Simulation summary

## Au3 Ga1 (Pm-3m)
PET-OMat-S (machine-learned potential) results
volume per atom: 17.7 Å³/atom

## Ba3 S5 Sn1 (I4/mcm), +2% biaxial strain in the (001) plane
PET-OMAD-S+D3(BJ) (machine-learned potential) results
volume per atom: 26.9 Å³/atom

## N3 Nb2 Zr1 (P-3m1)
PET-OMAD-S (machine-learned potential) results
volume per atom: 10.9 Å³/atom

## C1 Ga1 Ge1 Ta1 (P3m1), -1% biaxial strain in the (0001) plane
DFT-PBE results
volume per atom: 17.3 Å³/atom

## AlB3N4 (P-6m2)
PBE+D3(BJ) results
volume per atom: 10.7 Å³/atom

## Co2 Fe3 Ni1 (P4/mmm), +0.5% biaxial strain in the (100) plane
MACE-MPA-0 (machine-learned potential) results
volume per atom: 11.7 Å³/atom

## Fe1 Ni6 Pd1 (P4/mmm), +1.5% biaxial strain in the (001) plane
EAM (force field) results
volume per atom: 11.6 Å³/atom

## Mo1 Ru1 V2 (Fm-3m), at 3 GPa
MACE-MPA-0 (machine-learned potential) results
volume per atom: 13.9 Å³/atom

## As3 Ga8 P5 (Pm)
DFT-PBE results
volume per atom: 21.9 Å³/atom

## Cl2 Li1 Mg1 (P4/mmm), at 10 GPa
r²SCAN+D3(BJ) results
volume per atom: 17.3 Å³/atom

## Mg1 Mn1 Se1 Te1 (Pmm2)
DFT-PBEsol results
volume per atom: 27.7 Å³/atom

## Ag2 Sn2 Sr1 Zr1 (R3m), +1.6% biaxial strain in the (0001) plane
AM05 results
volume per atom: 25.6 Å³/atom

## BaLuAl4Ge4 (P2/m)
DFT-PBE results
volume per atom: 22.8 Å³/atom

## Ga1 Mo4 S4 Se4 (Cm), -0.75% uniaxial strain along [001]
PET-OMat-S (machine-learned potential) results
volume per atom: 19.2 Å³/atom

## hexagonal ZnTe (P6<sub>3</sub>mc), at 4 GPa
SCAN results
volume per atom: 26.3 Å³/atom
lab value: ZnTe (P63mc) at ambient pressure: volume = 27.59 Å³/atom (diffraction)

## rutile (TiO<sub>2</sub>), +1% uniaxial strain along [001]
GFN1-xTB (tight binding) results
volume per atom: 9.3 Å³/atom
lab value: unstrained TiO2 (P42/mnm): volume = 10.41 Å³/atom (diffraction)